Computed values

- 21H-silicon carbide [P3m1], +3% biaxial strain parallel to (0001): r2SCAN static dielectric constant 10.2; vs experiment: unstrained SiC (phase not stated): static permittivity 9.72 (300 K)
- C5H5NO [P4_12_12], 4 GPa: rVV10 hole mass (harmonic mean over directions) 2.547 m_e
- Cr3Au [Pm-3n]: PBEsol volume 12.7 Å³ per atom
- GeP [Cmc21]: rev-vdW-DF2 electron effective mass 0.32 electron masses
- VPd2Au [P4/mmm]: HSE06 volume 15.0 Å³ per atom
- MoCr2Ge [Ama2], -2% biaxial strain in the (010) plane: LDA calculated band gap 0.00 eV
- Ni2CuZn [Fm-3m]: PBEsol formation energy -0.13 eV per atom
- Sr3RuFe2O9 [P4/mmm]: r2SCAN density 5.848 g/cm³, mean distance to the nearest neighbour 2.085 Å, lattice constant a 3.879 Å, lattice constant c 11.69 Å, mean distance from the Ru site to its 6 nearest neighbours 1.945 Å
- CuAu-type copper indium sulfide: r2SCAN0 calculated smallest direct gap 2.118 eV, median energy of the optical transitions 7.088 eV; vs experiment: CuInS2 (chalcopyrite, I-42d): band gap 1.53 eV (single crystal, 300 K, spectroscopic ellipsometry)
- Rb2MgMnF6 [Fm-3m], nonmagnetic calculation: r2SCAN energy relative to the ferromagnetic start 3851 meV per Mn atom
- Nb8Co4SnSb3 [Cm], -3.6% biaxial strain parallel to (100): MACE-MPA-0 (machine-learned potential) volume 17.1 Å³ per atom
- CaMgGe2P4 [I-4], on the lattice of CaMgSi2P4: LDA electron effective mass 0.23 electron masses
- Zr2TaS5Te [Cm], -0.5% biaxial strain in the (001) plane: r2SCAN+D3(BJ) (remark: doubtful) density of states within about 0.2 eV of the Fermi level 0.396 states/eV per atom
- Ta6CuP2 [P-62m]: TM formation energy -0.39 eV per atom
- ordered Mg2SI1.5Br0.5 [Cm]: r2SCAN+D3(BJ)-ATM hole mass (harmonic mean over directions) 0.569 m_e
- KPbF3 [Pm-3m]: PBEsol calculated smallest direct gap 2.753 eV
- RbKAg2Cl6 [P-1], at 8 GPa: r2SCAN volume 22.0 Å³ per atom
- ZrMnRhGe [F-43m]: PBEsol calculated band gap 0.16 eV
- HfTiFe3Sb2 [Cm], chemically ordered, R3m: PBEsol volume 15.2 Å³ per atom
- MnCo2Sn [Fm-3m], +3% uniaxial strain parallel to [110]: LDA density of states within about 0.2 eV of the Fermi level 0.339 states/eV per atom, mean Fermi velocity 5.106 10⁵ m/s, spin polarisation near the Fermi level 73.73 %, largest spin moment on one atom 3.065 μB, magnetocrystalline anisotropy (positive for an easy axis) 0.019 meV/atom, magnetocrystalline anisotropy per volume (positive for an easy axis) 0.238 MJ/m³; vs experiment: unstrained MnCo2Sn (L2_1, Fm-3m): ordered moment 3.6 μB (for Mn)
- La4SeS3O4 [Cm], 2 GPa: PBEsol calculated smallest direct gap 1.716 eV
- ordered Al0.5Ga1.5Sn2O7 [P1]: BLYP calculated band gap 1.69 eV
- Pd7Al [I4/mmm]: LDA density of states within about 0.2 eV of the Fermi level 1.112 states/eV per atom
- GaAl5P4As2 [Cm], under biaxial strain of +2% in the (001) plane, other dimensions fixed: LDA hole mass (harmonic mean over directions) 0.318 m_e, energy relative to the unstrained cell 9.791 meV/atom, mean in-plane stress, positive in tension 3.629 GPa